Sc3Ga2N5 (R-3m) | SCAN | mean electron mass: 0.48 m_e
gadolinium scandate (GdScO3) (P3m1) | PBEsol | net moment: 1.40 μB/atom
sodium sulfide (Na2S) (P4_2/mnm) | PBEsol+D3(BJ) (remark: doubtful) | hole mass (harmonic mean over directions): 0.982 m_e
indium nitride (InN), at 1.5 GPa | PBE+D3(BJ) (remark: without LO-TO splitting) | top optical phonon: 564 cm-1; vs experimental value: InN (F-43m): highest zone-centre phonon = 457 cm⁻¹ (film, Raman scattering)
cristobalite-type germanium dioxide (P4_12_12), (001)-plane biaxial strain: -1.2% | HSE06@PBE | calculated band gap: 5.31 eV; vs experimental value: unstrained GeO2 (rutile, P42/mnm): band gap = 4.6 eV (single crystal, spectroscopic ellipsometry)
GaInN2 (P3m1) | PBEsol | lowest optical phonon at the zone centre (negative if imaginary): 104.5 cm⁻¹
Si7C (P-43m), (111)-plane biaxial strain: -0.8% | PBEsol | lattice constant a: 5.142 Å | density: 2.549 g/cm³ | mean distance to the nearest neighbour: 2.111 Å | shortest distance from Si to its first shell of neighbours: 1.989 Å | longest distance from Si to its first shell of neighbours: 2.323 Å | strain normal to the (111) plane: 0.387 %
alpha-molybdenum trioxide (Pnma) | LDA (remark: doubtful: it includes the strain energy of another functional's geometry) | energy of formation: -2.25 eV/atom; vs experimental value: formation enthalpy = -180.3 kcal/mol (orthorhombic MoO3 type, 298 K)
CaGe2 (P-3m1) | PBE | volume: 23.7 Å³/atom
ScAl2BN4 (Cm), at 6 GPa | PBEsol | calculated band gap: 1.97 eV
cubic double perovskite Sr2GaSbO6, (110)-plane biaxial strain: +2% | PET-MAD-S 1.6+D3(BJ) (machine-learned potential) | volume: 12.5 Å³/atom
TiSi5N8 (Pm) | PBE (remark: doubtful: it includes the strain energy of another functional's geometry) | energy of formation: -1.19 eV/atom